Computed values

At the r2SCAN+U level, Cu1 Mg28 Mn1 O32 in P4/mmm shows a bulk elastic modulus of 158 GPa.
According to PBEsol, Ce3 La6 N10 in C2/m has a bulk elastic modulus of 117 GPa.
According to r2SCAN+rVV10, Al1 La1 N2 in I-42d has a bulk elastic modulus of 144 GPa.
At the r2SCAN level, aluminium(II) oxide in P6_3/mmc shows a bulk elastic modulus of 71 GPa.
At the PBEsol level, disodium dimolybdate in C2/m shows a bulk elastic modulus of 39 GPa.
At the r2SCAN+U level, Al1 As2 Fe1 O8 in C2 shows a bulk elastic modulus of 13 GPa.
At the r2SCAN+rVV10 level, Bi2 Cs1 Cu1 Se4 in Cmc2_1 shows a bulk elastic modulus of 30 GPa.
According to r2SCAN, Ca3 In1 Te4 Tl1 in P3m1 has a bulk elastic modulus of 29 GPa.
At the r2SCAN level, N1 O1 Zr3 in R-3 shows a bulk elastic modulus of 195 GPa.
At the r2SCAN level, KAuO in I4/mmm shows a bulk elastic modulus of 35 GPa.
According to LDA, Hf1 N1 Sc1 in R3m has a bulk elastic modulus of 154 GPa.
According to r2SCAN+rVV10, scandium monotelluride in P-3m1 has a bulk elastic modulus of 70 GPa.
At the r2SCAN level, Na1 O10 Ti5 in P2/m shows a bulk elastic modulus of 138 GPa.
According to r2SCAN, Ir1 Mg2 O4 in Imma has a bulk elastic modulus of 159 GPa.
At the r2SCAN level, ordered Ta0.8Nb0.2C in R-3m shows a bulk elastic modulus of 332 GPa.
According to r2SCAN, Ga1 Mg1 Pt4 in I4/mmm has a bulk elastic modulus of 199 GPa.
At the r2SCAN level, Al1 Cu1 P4 Si2 in I-42m shows a bulk elastic modulus of 103 GPa.
According to r2SCAN, Ag3 Al4 O12 Tl1 in Im-3 has a bulk elastic modulus of 215 GPa.
At the r2SCAN level, Al2 Mg1 O6 Sn1 in R3 shows a bulk elastic modulus of 209 GPa.
At the r2SCAN+rVV10 level, Be17 W2 in R-3m shows a bulk elastic modulus of 157 GPa.
At the r2SCAN level, Mg2IrGe in P63/mmc shows a bulk elastic modulus of 112 GPa.
At the r2SCAN+U level, Cd2 Mg5 Ni1 O8 in P4/mmm shows a bulk elastic modulus of 160 GPa.
At the r2SCAN level, Sr8Hf3Ge5O24 in I41/a shows a bulk elastic modulus of 107 GPa.
According to r2SCAN, Sb1 Tc1 Ti1 in F-43m has a bulk elastic modulus of 140 GPa.
At the r2SCAN level, Ca3 Ge2 Li4 N6 in C2/m shows a bulk elastic modulus of 99 GPa.
At the r2SCAN+rVV10 level, C1 Ge1 Th2 in R-3m shows a bulk elastic modulus of 119 GPa.
At the r2SCAN level, Ba1 In4 O7 in C2/c shows a bulk elastic modulus of 66 GPa.
At the r2SCAN+rVV10 level, Mo3 Na1 Te3 in P6_3/m shows a bulk elastic modulus of 41 GPa.
According to r2SCAN, orthorhombic chromium(III) molybdate in Pbcn has a bulk elastic modulus of 44 GPa. In the lab, Cr2Mo3O12 (monoclinic P2_1/a (alpha), P21/c) shows a bulk modulus of 28.7 GPa (high-pressure synchrotron powder XRD).
At the r2SCAN level, Ni1 Sn1 Yb1 in Pnma shows a bulk elastic modulus of 83 GPa.
According to r2SCAN+rVV10, N1 O3 Rb2 Sr1 Ta1 in Pc has a bulk elastic modulus of 65 GPa.
At the r2SCAN+U level, As1 B1 Mo7 O48 Si15 in P1 shows a bulk elastic modulus of 106 GPa.